First-principles data

When IrSe2 (Pnma) is measured, the volume is 19.35 Å³/atom (diffraction).
Q: What does r2SCAN give for orthorhombic iridium diselenide in Pnma?
A: The volume is 19.8 Å³/atom.

Q: What does r2SCAN give for Ti2Ni3Cu3 in R32?
A: The volume is 12.2 Å³/atom.

Q: What does HSE06 give for trigonal CaGe₄O₉ in P321?
A: The volume is 12.3 Å³/atom.

Task: estimate the r2SCAN result for LN-type zinc metatitanate.
Answer: volume 10.2 Å³/atom